Calculated properties

PBE+D3(BJ) predicts that Al4N3P in P-6m2 has an average volume per atom of 17 Å^3/atom.
PBE+D3 gives wurtzite GaP an average volume per atom of 21 Å^3/atom. Experiment gives GaP (F-43m) a volume of 20.24 Å³/atom (diffraction).